Q: What does GW (G0W0 from r²SCAN) give for Al$_5$P$_3$As$_2$ (space group Imm2) (P = 1 GPa)?
A: The calculated band gap is 2.10 eV.

Q: What does BEEF-vdW give for AcSCl (space group F-43m) ((111)-plane biaxial strain: +0.5%)?
A: The lowest optical phonon at the zone centre (negative if imaginary) is 140.8 cm⁻¹.

Task: estimate the r²SCAN result for KAs4O6I (space group P6/mmm).
Answer: volume 18.8 Å³ per atom
Measurements on KAs4O6I (P6/mmm) find a volume of 18.35 Å³/atom (diffraction).

Task: estimate the r²SCAN result for TiVC2 (space group P4/mmm).
Answer: longitudinal speed of sound in a polycrystal 10.33 km/s, transverse speed of sound in a polycrystal 6.302 km/s and elastic Debye temperature 978.0 K

Q: What does LDA give for La$_2$AgCd$_3$ (space group P-6m2) (P = 1.5 GPa)?
A: The density of states within about 0.2 eV of the Fermi level is 0.672 states/eV per atom.

Q: What does r²SCAN+SOC give for NaPd$_3$B (space group P6/mmm)?
A: The volume is 14.7 Å³ per atom.

Q: What does WC give for MgHg$_4$Se$_2$Te$_3$ (space group I-4m2)?
A: The volume is 30.9 Å³ per atom.

Q: What does HSE06 give for Cd$_3$Ga$_3$As$_3$SeS$_2$ (space group Cm)?
A: The calculated band gap is 1.22 eV.

Q: What does LDA give for SiGeS$_2$Se$_2$ (space group Imma)?
A: The hole mass (harmonic mean over directions) is 0.915 m_e, the shear modulus (Hill average) is 8.74 GPa, the Young's modulus (Hill average) is 23.11 GPa, the highest zone-centre vibration of the computed cell is 544.9 cm⁻¹, the energy of mixing from SiSSe and GeSSe in the Cmmm structure is 0.648 meV/atom and the Poisson's ratio (Hill average) is 0.322.

Q: What does HSE06 give for Sc4As3S (space group Cmmm) (-1% biaxial strain in the (001) plane) (remark: without LO-TO splitting)?
A: The top optical phonon is 299 cm⁻¹.

Q: What does r²SCAN give for Ba4Tl3InBiAs3 (space group Cm)?
A: The energy of formation is -0.86 eV per atom.

Task: estimate the r²SCAN result for AgAuCuPSe$_4$ (space group I-4) (remark: doubtful: the cell and its end members may not have kept one structure).
Answer: energy of mixing from Ag2CuPSe4 and Au2CuPSe4 in the I-4 structure -2.138 meV/atom